| Compound | Space group | Theory | Remark | Result | experiment |
|---|---|---|---|---|---|
| HHfNO | I4/m, tetragonal | r2SCAN+D4 | - | net magnetization 0.00 μ_B/atom | - |
| Br₄Ca₃Pd | P3̄m1, trigonal | optB86b-vdW | the crystal is unstable | ΔE for Br(s) release 2.21 eV per Br atom | - |
| Ru2Br5Cl13 | P1 | r2SCAN+rVV10 | - | atomic volume 32.2 Å3/atom | - |
| InPd₃ | P6₃/mmc, hexagonal | GGA-PBE | - | B_0 144 GPa | - |
| Li5InO4 | C2 | r²SCAN | - | atomic volume 9.8 Å3/atom | - |
| Be₃Rh₂ | I4/mmm, tetragonal | r²SCAN | - | formation energy -0.59 eV per atom | - |
| LaSbZn | P4/nmm, tetragonal | r²SCAN | - | formation energy -0.69 eV per atom | - |
| As₃Cs₅K₄ | P3̄m1, trigonal | r2SCAN+rVV10 | - | net magnetization 0.00 μ_B/atom | - |
| CaPbS₂ | P4/nmm, tetragonal | r²SCAN | - | density 5.16 g/cm³; energy above the lowest-energy combination of other phases 18 meV/atom; crystal binding energy relative to isolated atoms 4.25 eV per atom | - |
| LiMnO₂ | P4̄2₁m, tetragonal | r2SCAN+U | - | maximum on-site magnetic moment 3.32 Bohr magnetons; μ_0M_s 0.00 T; ferromagnetic stabilization energy relative to the lowest competing magnetic order -46 meV per magnetic atom | LiMnO2 (Pmmn): ordered moment 3.69 μB (for Mn, at 11 K, by neutron diffraction, on a powder) |
| ReO3-type CaF₆Hf | - | an optimally tuned hybrid with spin-orbit coupling | - | theoretical energy band gap 13.14 eV | - |
| F₇Mn₂ | P1̄, triclinic | r2SCAN+U | - | maximum on-site magnetic moment 2.90 Bohr magnetons; μ_0M_s 0.71 T; ferromagnetic stabilization energy relative to the lowest competing magnetic order 2 meV per magnetic atom | - |
| InKSe₆Sn₂ | P1, triclinic | r2SCAN+rVV10 | - | net magnetization 0.00 μ_B/atom | - |
| BaSrBi2O6 | Cm | HSE | - | atomic volume 16.0 Å3/atom | - |
| Li5TiAg4 | P4/nmm | r²SCAN | - | density 5.23 g/cm³; energy above the lowest-energy combination of other phases 24 meV/atom; crystal binding energy relative to isolated atoms 2.52 eV per atom; Fermi-level density of states 0.35 per eV per atom | - |
| Na₂Pd₂PtS₄ | Immm, orthorhombic | HSE | - | theoretical minimum vertical gap between the valence and conduction bands 1.97 eV | - |
| F₃RbSn | R3m, rhombohedral | r²SCAN | - | atomic volume 21.4 Å3/atom | F3RbSn (P21/c): volume 20.64 Å³/atom (296 K, diffraction) |
| Co₂Cs₂O₅ | R32, rhombohedral | r2SCAN+U | - | net magnetization 0.00 μ_B/atom | - |
| HfPTc | P6̄2m, hexagonal | r²SCAN | - | formation energy -1.12 eV per atom | - |
| ordered Zr₀.₅Ti₀.₅F₃ | R3̄, rhombohedral | r2SCAN+rVV10 | - | atomic volume 16.6 Å3/atom | Zr0.5Ti0.5F3 (Fm-3m): volume 17.29 Å³/atom (diffraction) |
| AlPdSc | Pnma, orthorhombic | r²SCAN | - | Pd d-band centre (occupied states only) -4.09 eV | - |
| Y(CN2)I | Pmmn | r2SCAN+rVV10 | - | formation energy -1.08 eV per atom | - |
| YF3 | Pnma | GGA-PBE | - | density 4.68 g/cm³; energy above the lowest-energy combination of other phases -913 meV/atom; crystal binding energy relative to isolated atoms 6.03 eV per atom | density 5.069 g/cm³, cohesive energy 6.14 eV per atom (heats of formation) |
| Zr2CoRhBi2 | I-42d | GGA-PBE | - | formation energy -0.56 eV per atom | - |